Simulation summary

At the PET-MAD-S 1.6 (machine-learned potential) level, SnPb2S2Te (space group P3m1) shows a volume per atom of 28.7 Å³/atom.
At the DFT (PBEsol) level, B2AsN (space group P-4m2) shows a volume per atom of 9.5 Å³/atom.
According to WC, Ag3Ca3SbPAs (space group P-6) has a volume per atom of 21.5 Å³/atom.
According to DFT (PBE), WNbSi4 (space group C2/m) has a volume per atom of 14.2 Å³/atom.
At the Stillinger-Weber (force field) level, ordered Cd0.5Zn0.5S (space group R3m) shows a volume per atom of 22.2 Å³/atom.
At the PBE+D3(BJ) level, CsCl-type LiAg (space group Pm-3m) shows a volume per atom of 14.6 Å³/atom. As measured, it has a volume of 15.90 Å³/atom (diffraction).
At the PET-OMAD-S+D3(BJ) (machine-learned potential) level, ordered Hf0.8Ti0.2S2 (space group C2/m) shows a volume per atom of 19.6 Å³/atom.
According to MACE-MPA-0+D3(BJ) (machine-learned potential), ordered BiSbSe1.5Te1.5 (space group Pm) has a volume per atom of 30.1 Å³/atom.
At the DFT (PBE) level, GeHf5N8 (space group Pm) shows a volume per atom of 15.6 Å³/atom.
According to Stillinger-Weber (force field), CdTe has a volume per atom of 34.4 Å³/atom. In the lab, it shows a volume of 34.01 Å³/atom (diffraction).
At the SevenNet-0 (machine-learned potential) level, Cs2FI (space group R-3m) shows a volume per atom of 42.1 Å³/atom.
At the DFT (PBEsol) level, GaAlO3 (space group R3c) shows a volume per atom of 9.1 Å³/atom.
At the DFT (PBE) level, Si4GeC3 (space group P-43m) shows a volume per atom of 12.9 Å³/atom.
According to DFT-LDA, zinc-blende BP (space group F-43m) has a volume per atom of 11.3 Å³/atom. As measured, it has a volume of 11.68 Å³/atom (diffraction).
According to DFT-LDA, AlBiScLaO6 (space group R3) has a volume per atom of 12.7 Å³/atom.
At the DFT (PBEsol) level, ordered Sn0.5Si0.5O2 (space group Pc) shows a volume per atom of 17.3 Å³/atom.
At the PET-OMat-S (machine-learned potential) level, GaAlYN3 (space group Cc) shows a volume per atom of 13.1 Å³/atom.
At the SevenNet-l3i5 (machine-learned potential) level, InAlGaP3 (space group P3m1) shows a volume per atom of 22.5 Å³/atom.
According to DFT (r2SCAN), Al2Ga3InAs6 (space group Pm) has a volume per atom of 23.7 Å³/atom.
According to MACE-MPA-0+D3(BJ) (machine-learned potential), ilmenite BiNaO3 has a volume per atom of 14.4 Å³/atom. Measurements on it find a volume of 14.31 Å³/atom (diffraction).
According to DFT (PBEsol), PbSnZr2Ba4O12 (space group I4/mmm) has a volume per atom of 14.7 Å³/atom.
According to DFT (PBE), AuPb4 (space group Ccce) has a volume per atom of 30.5 Å³/atom.
At the PBE+D3(BJ) level, Pt2SSe3 (space group P2/m) shows a volume per atom of 19.2 Å³/atom.
According to rev-vdW-DF2, B2O3 (space group R-3c) has a volume per atom of 10.0 Å³/atom. As measured, B2O3 (P3121) has a volume of 9.05 Å³/atom (diffraction).
At the DFT (r2SCAN) level, NaLiC2 (space group Imm2) shows a volume per atom of 15.2 Å³/atom.
At the MS2 level, Cu shows a volume per atom of 11.3 Å³/atom. Measurements on it find a volume of 11.50 Å³/atom (diffraction).
According to DFT (r2SCAN), ε-SnCu3 (space group Pmmn) has a volume per atom of 14.1 Å³/atom. Experiment gives it a volume of 14.05 Å³/atom (diffraction).
At the DFT-LDA level, SnTiBa2O6 (space group Fm-3m) shows a volume per atom of 13.0 Å³/atom.
According to DFT (r2SCAN), TaNb (space group Cmmm) has a volume per atom of 18.1 Å³/atom.
According to GFN1-xTB (tight binding), ordered Sn0.25Ge0.5Si0.25 (space group Cm) has a volume per atom of 25.5 Å³/atom.
According to rigid-ion Morse (force field), SnGeO4 (space group Cmmm) has a volume per atom of 10.6 Å³/atom.
At the DFT (PBE) level, InYAl2N4 (space group P3m1) shows a volume per atom of 13.8 Å³/atom.